Calculated properties

r2SCAN predicts that TaNi$_2$Ir (space group Amm2) has an elastic shear modulus of 117 GPa, a Young's modulus of 308 GPa, a lateral contraction ratio ν of 0.31, a mass per unit volume of 15.5 g/cm3, a K of 276 GPa and a universal anisotropic index of 0.25.

r2SCAN+U predicts that LiPuVF$_6$ (space group P$\bar{3}$1c) has an average volume per atom of 13.5 Å³ per atom.

r2SCAN predicts that Hf$_2$AgZn$_3$ (space group Fmmm) has a DOS at E$_F$ of 0.69 per eV per atom.

r2SCAN+U predicts that NiSn(SO$_4$)$_2$ (space group C2/m) has a B/G ratio of 1.90, a longitudinal speed of sound of 5.23 km/s, a transverse sound velocity of 2.91 km/s, a Debye-averaged speed of sound of 3.24 km/s, a θ$_D$ of 412 K and a κ$_{ph}$,min of 1.1 W m⁻¹ K⁻¹.

r2SCAN predicts that Ba$_3$InGe (space group Fmmm) has a Ge 4s PDOS per atom integrated over occupied states of 1.8, a mean energy of the filled germanium 4s states measured from the Fermi level of -7.32 eV, a Ge 4p PDOS per atom integrated over occupied states of 4.1 and a mean energy of the filled germanium 4p states measured from the Fermi level of -1.07 eV.

r2SCAN+rVV10 gives CsTmZnTe$_3$ (space group Cmcm) a Zn–Te nearest-neighbor distance of 2.63 Å, a Tm–Te nearest-neighbor distance of 3.04 Å and a Cs–Te nearest-neighbor distance of 3.81 Å.

r2SCAN with spin–orbit coupling gives K$_2$SiSeS$_2$ (space group C2/m) a magnitude of the valence-band spin splitting of 0.00 meV, a valence-band spin-splitting coefficient α of 0.00 eV Å, a conduction band spin-splitting energy of 0.00 meV and a conduction-band spin-splitting coefficient α of 0.00 eV Å.

r2SCAN+rVV10 gives C$_{18}$H$_{10}$Cl$_2$O$_2$ (space group P$\bar{1}$) a hull distance of 294 meV/atom, an atomization energy per atom of 5.38 eV atom⁻¹ and a mass per unit volume of 1.62 g/cm3.

r2SCAN gives Ba$_5$Y$_8$Zn$_4$O$_{21}$ (space group I4/m) a heat of formation of -3.15 eV atom⁻¹.

r2SCAN gives La3AuGe3 (space group Imm2) an Au–Ge nearest-neighbor distance of 2.50 Å, a Ge–Ge nearest-neighbor distance of 2.63 Å, a La–Ge nearest-neighbor distance of 3.17 Å and a La–Au nearest-neighbor distance of 3.18 Å.

r2SCAN gives CaCuAl$_6$ (space group P4/mmm) an EFG tensor eigenvalue V$_{zz}$ for Ca of 1.19 ×10²¹ V/m², a η$_Q$(Ca) of 0.00, a modulus of the calcium nuclear quadrupole coupling e²Qq/h of 1.17 MHz, a position of the highest-frequency peak in the calcium NQR spectrum of 0.251 MHz, an EFG tensor eigenvalue V$_{zz}$ for Cu of -0.76 ×10²¹ V/m² and a η$_Q$(Cu) of 0.00.

r2SCAN gives LaIrPtIn$_5$ (space group Imm2) a second-order elastic constant C$_{44}$ of 37.1 GPa, a second-order elastic constant C$_{55}$ of 34.7 GPa and a second-order elastic constant C$_{66}$ of 44.7 GPa.

r2SCAN with spin–orbit coupling gives RbLa(NH2)4 (space group C2/c) a magnitude of the valence-band spin splitting of 0.00 meV, a valence-band spin-splitting coefficient α of 0.00 eV Å, a conduction band spin-splitting energy of 0.00 meV and a conduction-band spin-splitting coefficient α of 0.00 eV Å.

r2SCAN predicts that ZrFe2CP (space group Cmcm) has a second-order elastic constant C$_{11}$ of 296 GPa, a second-order elastic constant C$_{12}$ of 150 GPa, a second-order elastic constant C$_{13}$ of 125 GPa, a second-order elastic constant C$_{22}$ of 220 GPa, a second-order elastic constant C$_{23}$ of 84.0 GPa and a second-order elastic constant C$_{33}$ of 316 GPa.

r2SCAN+rVV10 predicts that AuIn$_2$Te (space group R$\bar{3}$m) has a DOS at E$_F$ of 0.37 per eV per atom.

r2SCAN+U predicts that MnMoO$_4$ (manganese(II) molybdate) (space group Cmcm) has an average volume per atom of 14.1 Å³ per atom. As measured, MnMoO4 (C2/m) has a volume of 14.23 Å³/atom (diffraction).

r2SCAN gives CmPt$_2$Sn (space group P6$_3$/mmc) a resistivity–mean free path product along the worst axis of 26.8 ×10⁻¹⁶ Ω m².

r2SCAN predicts that Ti$_6$AlSb$_2$ (space group P$\bar{6}$2m) has a N_3d(E$_F$) of Ti in states/(eV·Ti atom) of 0.47, a N_3p(E$_F$) of Al in states/(eV·Al atom) of 0.059, a N_5s(E$_F$) of Sb in states/(eV·Sb atom) of 0.001 and a N_5p(E$_F$) of Sb in states/(eV·Sb atom) of 0.057.

r2SCAN gives Sr$_2$RhPdAl$_4$ (space group Amm2) a second-order elastic constant C$_{44}$ of 25.8 GPa, a second-order elastic constant C$_{55}$ of 28.0 GPa and a second-order elastic constant C$_{66}$ of 58.9 GPa.

HSE06 predicts that Tl$_2$Sc$_2$SnS$_6$ (space group C2/m) has a theoretical minimum vertical gap between the valence and conduction bands of 1.75 eV, a theoretical E$_g$ (with SOC) of 1.19 eV and a theoretical min. direct gap (incl. SOC) of 1.72 eV.

r2SCAN gives YHf$_2$Pd$_9$ (space group P4/mmm) a real relative permittivity (n² − k²) at 633 nm of 33 and an imaginary permittivity ε″ at 633 nm of 28.

r2SCAN shifted to the HSE06 gap predicts that BaHg(SeO$_3$)$_2$ (space group R$\bar{3}$) has a n(E ⊥ c) at 589 nm of 1.99 and a c-axis refractive index at 589 nm of 1.84.

r2SCAN+U predicts that Fr$_2$AgCoF$_6$ (space group Immm) has a heat of formation of -2.35 eV atom⁻¹.

r2SCAN gives Ba$_2$LaIrO$_6$ (space group C2/m) a theoretical width of the forbidden gap in the insulating spin sub-band of 3.42 eV.

HSE06 gives KRaBiO$_4$ (space group I4mm) a theoretical energy gap of 2.31 eV.

r2SCAN predicts that ZrPd4Au3 (space group I4/mmm) has a reflectance at 450 nm of 59 %, a reflectance at 550 nm of 62 %, a reflectance at 633 nm of 59 % and a reflectance at 650 nm of 59 %.

r2SCAN predicts that ScCoCu (space group Imma) has a site-projected magnetic moment of Sc of -0.23 Bohr magnetons, a site-projected magnetic moment of Co of 1.44 Bohr magnetons and a site-projected magnetic moment of Cu of -0.04 Bohr magnetons.

r2SCAN predicts that Li6CdPb (space group R-3m) has a Cd 4d PDOS per atom integrated over occupied states of 10, a mean energy of the filled cadmium 4d states measured from the Fermi level of -9.04 eV, a Pb 6s PDOS per atom integrated over occupied states of 1.7, a mean energy of the filled lead 6s states measured from the Fermi level of -8.54 eV, a Pb 6p PDOS per atom integrated over occupied states of 4.0 and a mean energy of the filled lead 6p states measured from the Fermi level of -1.62 eV.

r2SCAN+rVV10 gives CaWO4·2H2O (space group C2/c) an O–H nearest-neighbor distance of 0.98 Å, a W–O nearest-neighbor distance of 1.77 Å and a Ca–O nearest-neighbor distance of 2.32 Å.

r2SCAN gives Mg$_3$IrAg$_2$ (space group Cmmm) an average volume per atom of 16.8 Å³ per atom.

r2SCAN shifted to the HSE06 gap predicts that Sc$_2$NpPuO$_8$ (space group Cmmm) has a static refractive index n(0) of 2.21, a clamped-ion dielectric permittivity ε(∞) of 4.88, a refractive index at 589 nm of 2.32, a long-wavelength birefringence of 0.316, a 589 nm birefringence of 0.434 and a direct absorption edge (α = 1 μm⁻¹) of 2.93 eV.

r2SCAN predicts that PdPt14Ga (space group Amm2) has a plasma energy ħω_p of 4.55 eV, a Fermi-surface rms average of v$_F$ of 2.79 ×10⁵ m/s, a figure of merit ρ$_{0λ}$ of 7.70 ×10⁻¹⁶ Ω m², a lowest Drude plasma frequency of 2.63 eV, a highest plasma frequency ω$_p$ in any direction of 5.34 eV and a ρλ along the most favorable axis of 5.88 ×10⁻¹⁶ Ω m².